- bismuth tantalum selenide (BiTaSe₄) (space group Cm): PBE+D3(BJ) min. Se–1NN distance 2.508 Å, maximum first-shell bond length around selenium 2.912 Å
- 21R-ZnS (space group R3m): PBE+D3(BJ) volume 19.8 Å³ per atom [experiment: ZnS (P63mc): volume 19.81 Å³/atom (diffraction)]
- PtSiCSn (space group P3m1): optB88-vdW DOS within ~0.2 eV of EF 0.334 states/eV per atom
- K2PbSnO3 (space group C2), +2% biaxial strain in the (001) plane: PBE+D3(BJ) (remark: doubtful: it includes the strain energy of another functional's geometry) ΔE vs. the undeformed cell 1.982 meV/atom
- manganese cobalt molybdenum oxide (Mn₂CoMoO₆) (space group R3): r2SCAN meta-GGA maximum local spin moment 4.500 μB
- kesterite-type Cu₂ZnSnSe₄: DFT (PBEsol) volume 23.4 Å³ per atom [experiment: Cu2ZnSnSe4 (I-42m): volume 22.93 Å³/atom (diffraction)]
- ordered Sn₀.₃₇₅Ge₀.₆₂₅ (space group P-43m): DFT (PBEsol) computed band gap 0.00 eV
- SiC (space group P-6m2), +3.6% biaxial strain in the (0001) plane, other dimensions held: r2SCAN+rVV10 me* 0.39 mₑ [experiment: unstrained SiC (alpha, wurtzite, P63mc): electron mass 0.6 m_e (300 K)]
- CuAu-type In₀.₅Ga₀.₅As: PET-MAD-S 1.6+D3(BJ) (machine-learned potential) C44 42.84 GPa, Poisson's ratio from the Hill-averaged bulk and shear moduli 0.274, Vickers hardness (empirical model) 4.850 GPa, longitudinal sound velocity vl (polycrystalline) 4.327 km s⁻¹, vt (polycrystal) 2.413 km s⁻¹, θD from elastic constants 272.9 K
- CaZrNP (space group R3m): DFT (PBEsol) DOS within ~0.2 eV of EF 0.164 states/eV per atom, Fermi-surface average of vF 5.522 10⁵ m/s
- Na2NbSbO6 (space group R-3): DFT (PBE) volume 12.0 Å³ per atom
- zinc-blende SiGe (space group F-43m), +3.38% shear strain between [110] and [001]: PET-OMat-S (machine-learned potential) (remark: without LO-TO splitting) top zone-centre optical mode 404 cm⁻¹ [experiment: Si0.5Ge0.5 (diamond-type random alloy, Fd-3m): highest zone-centre phonon 490 cm⁻¹ (film, 300 K, Raman scattering)]